PET-MAD-S 1.6 (machine-learned potential) predicts that trigonal Ba$_{3}$Bi$_{4}$Cu$_{2}$Mg$_{2}$ in P-3m1 has a c$_{44}$ of 25.40 GPa, a Poisson's ratio (Voigt–Reuss–Hill average) of 0.242, a longitudinal wave velocity of the polycrystalline aggregate of 3.288 km/s, a polycrystalline shear wave velocity of 1.919 km/s and a Debye temperature (elastic) of 199.0 K.
PET-MAD-S 1.6 (machine-learned potential) predicts that Sc6PtAuIn4 in I4/mmm has a c$_{44}$ of 44.94 GPa, a Poisson's ratio (Voigt–Reuss–Hill average) of 0.298, a longitudinal wave velocity of the polycrystalline aggregate of 3.901 km/s, a polycrystalline shear wave velocity of 2.094 km/s and a Debye temperature (elastic) of 251.7 K.
PET-OMAD-S (machine-learned potential) gives tetragonal Al$_{4}$LaRhSi$_{2}$ in P4/mmm a c$_{44}$ of 64.51 GPa, a Poisson's ratio (Voigt–Reuss–Hill average) of 0.282, a longitudinal wave velocity of the polycrystalline aggregate of 5.836 km/s, a polycrystalline shear wave velocity of 3.213 km/s and a Debye temperature (elastic) of 408.6 K. Experiment gives Al4LaRhSi2 (P4/mmm) a Debye temperature of 414 K (tetragonal, isostructural to EuRhAl4Si2, single crystal, calorimetric, heat capacity).
PET-OMat-S (machine-learned potential) gives tetragonal AlGa$_{2}$Ir$_{3}$ in P4/mmm a c$_{44}$ of 87.26 GPa, a Poisson's ratio (Voigt–Reuss–Hill average) of 0.367, a longitudinal wave velocity of the polycrystalline aggregate of 4.527 km/s, a polycrystalline shear wave velocity of 2.072 km/s and a Debye temperature (elastic) of 287.8 K.
GGA-PBEsol predicts that trigonal B$_{2}$GaIn$_{3}$Sb$_{6}$ in P3m1 has a c$_{44}$ of 23.22 GPa, a Poisson's ratio (Voigt–Reuss–Hill average) of 0.278, an empirically estimated Vickers hardness of 4.185 GPa, a longitudinal wave velocity of the polycrystalline aggregate of 3.933 km/s, a polycrystalline shear wave velocity of 2.180 km/s and a Debye temperature (elastic) of 239.0 K.
SevenNet-0 (machine-learned potential) predicts that TiMoRh3Co3 in P-4m2 has a c$_{44}$ of 73.15 GPa, a Poisson's ratio (Voigt–Reuss–Hill average) of 0.399, a longitudinal wave velocity of the polycrystalline aggregate of 5.195 km/s, a polycrystalline shear wave velocity of 2.129 km/s and a Debye temperature (elastic) of 303.6 K.
PET-OMat-S (machine-learned potential) gives hexagonal HgLaSi in P6$_{3}$/mmc a c$_{44}$ of 51.91 GPa, a Poisson's ratio (Voigt–Reuss–Hill average) of 0.242, a longitudinal wave velocity of the polycrystalline aggregate of 4.013 km/s, a polycrystalline shear wave velocity of 2.340 km/s and a Debye temperature (elastic) of 264.4 K.
EAM (force field) predicts that tetragonal CuTi$_{3}$ in I4/mmm (remark: doubtful: it relaxed to a cell whose proportions differ from the given one's by over 8%) has a c$_{44}$ of 61.25 GPa and a Poisson's ratio (Voigt–Reuss–Hill average) of 0.357.
GGA-PBEsol gives tetragonal B$_{2}$CTe in I-42d a c$_{44}$ of 173.6 GPa, a Poisson's ratio (Voigt–Reuss–Hill average) of 0.177, a longitudinal wave velocity of the polycrystalline aggregate of 7.855 km/s, a polycrystalline shear wave velocity of 4.920 km/s and a Debye temperature (elastic) of 718.4 K.
optB88-vdW predicts that cubic AuHf$_{2}$Ru in Fm-3m has a c$_{44}$ of 48.90 GPa and a Poisson's ratio (Voigt–Reuss–Hill average) of 0.429.
PET-MAD-S 1.6 (machine-learned potential) gives tetragonal IrTaZr$_{2}$ in P4$_{2}$/mmc a c$_{44}$ of 16.27 GPa, a Poisson's ratio (Voigt–Reuss–Hill average) of 0.372, a longitudinal wave velocity of the polycrystalline aggregate of 3.964 km/s, a polycrystalline shear wave velocity of 1.788 km/s and a Debye temperature (elastic) of 226.0 K.
SevenNet-l3i5 (machine-learned potential) predicts that SrLa2TiO6 in R-3 has a c$_{44}$ of 34.67 GPa, a Poisson's ratio (Voigt–Reuss–Hill average) of 0.278, a longitudinal wave velocity of the polycrystalline aggregate of 5.109 km/s, a polycrystalline shear wave velocity of 2.833 km/s and a Debye temperature (elastic) of 380.1 K.
PET-OMAD-S (machine-learned potential) predicts that tetragonal Be$_{2}$BiLi$_{2}$P in P4mm has a c$_{44}$ of 29.93 GPa, a Poisson's ratio (Voigt–Reuss–Hill average) of 0.309, a longitudinal wave velocity of the polycrystalline aggregate of 4.018 km/s, a polycrystalline shear wave velocity of 2.112 km/s and a Debye temperature (elastic) of 280.4 K.
MACE-MPA-0 (machine-learned potential) predicts that tetragonal Ir$_{2}$Mo$_{5}$Ti in P-4m2 has a c$_{44}$ of 49.00 GPa, a Poisson's ratio (Voigt–Reuss–Hill average) of 0.372, a longitudinal wave velocity of the polycrystalline aggregate of 5.113 km/s, a polycrystalline shear wave velocity of 2.311 km/s and a Debye temperature (elastic) of 313.2 K.
PET-MAD-S 1.6 (machine-learned potential) gives tetragonal MoNb$_{6}$Pd in I4/mmm a c$_{44}$ of 44.74 GPa, a Poisson's ratio (Voigt–Reuss–Hill average) of 0.341, a longitudinal wave velocity of the polycrystalline aggregate of 4.899 km/s, a polycrystalline shear wave velocity of 2.408 km/s and a Debye temperature (elastic) of 310.8 K.
GGA-PBEsol gives wurtzite beryllium sulfide in P6$_{3}$mc a c$_{44}$ of 54.31 GPa, a highest Gamma-point phonon wavenumber of the calculated cell of 643.9 cm⁻¹, a Poisson's ratio (Voigt–Reuss–Hill average) of 0.226, a longitudinal wave velocity of the polycrystalline aggregate of 8.736 km/s, a polycrystalline shear wave velocity of 5.201 km/s and a Debye temperature (elastic) of 707.9 K.
GGA-PBEsol predicts that tetragonal Au$_{2}$Ba$_{4}$S$_{8}$Sr in I4/mmm has a c$_{44}$ of 21.50 GPa, a highest Gamma-point phonon wavenumber of the calculated cell of 318.2 cm⁻¹, a Poisson's ratio (Voigt–Reuss–Hill average) of 0.304, a longitudinal wave velocity of the polycrystalline aggregate of 3.825 km/s, a polycrystalline shear wave velocity of 2.030 km/s and a Debye temperature (elastic) of 227.8 K.
GGA-PBEsol predicts that cubic tungsten dioxide in Fm-3m (10 GPa) has a c$_{44}$ of 85.23 GPa and a Poisson's ratio (Voigt–Reuss–Hill average) of 0.458.
GGA-PBEsol gives tetragonal AsIn$_{4}$PSb$_{2}$ in P-4m2 a c$_{44}$ of 29.36 GPa, a Poisson's ratio (Voigt–Reuss–Hill average) of 0.303, an empirically estimated Vickers hardness of 3.430 GPa, a longitudinal wave velocity of the polycrystalline aggregate of 3.830 km/s, a polycrystalline shear wave velocity of 2.034 km/s and a Debye temperature (elastic) of 216.4 K.
PET-MAD-S 1.6 (machine-learned potential) gives ScY4N5 in I4/m a c$_{44}$ of 123.5 GPa, a Poisson's ratio (Voigt–Reuss–Hill average) of 0.178, a longitudinal wave velocity of the polycrystalline aggregate of 7.558 km/s, a polycrystalline shear wave velocity of 4.732 km/s and a Debye temperature (elastic) of 642.1 K.
MACE-MPA-0 (machine-learned potential) predicts that tetragonal AlInZr$_{2}$ in I4/mmm has a c$_{44}$ of 78.12 GPa, a Poisson's ratio (Voigt–Reuss–Hill average) of 0.298, a longitudinal wave velocity of the polycrystalline aggregate of 4.948 km/s, a polycrystalline shear wave velocity of 2.653 km/s and a Debye temperature (elastic) of 321.1 K.
SevenNet-l3i5 (machine-learned potential) predicts that tetragonal IrNb$_{8}$ in I4/mmm has a c$_{44}$ of 16.06 GPa, a Poisson's ratio (Voigt–Reuss–Hill average) of 0.442, a longitudinal wave velocity of the polycrystalline aggregate of 4.902 km/s, a polycrystalline shear wave velocity of 1.577 km/s and a Debye temperature (elastic) of 204.1 K.
MACE-MPA-0 (machine-learned potential) gives tetragonal PbSe$_{4}$Sr$_{4}$Te in I4/m a c$_{44}$ of 20.17 GPa, a highest Gamma-point phonon wavenumber of the calculated cell of 140.5 cm⁻¹, a formation energy referenced to the I4/m phases of Sr$_{4}$PbSe$_{5}$ and Sr$_{4}$PbTe$_{5}$ of 2.529 meV/atom, a Poisson's ratio (Voigt–Reuss–Hill average) of 0.242, a longitudinal wave velocity of the polycrystalline aggregate of 3.848 km/s and a polycrystalline shear wave velocity of 2.244 km/s.
PET-OMat-S (machine-learned potential) gives hexagonal Al$_{3}$PtSi$_{2}$Zr$_{3}$ in P-62m a c$_{44}$ of 82.13 GPa, a Poisson's ratio (Voigt–Reuss–Hill average) of 0.333, a longitudinal wave velocity of the polycrystalline aggregate of 5.604 km/s, a polycrystalline shear wave velocity of 2.804 km/s and a Debye temperature (elastic) of 362.7 K.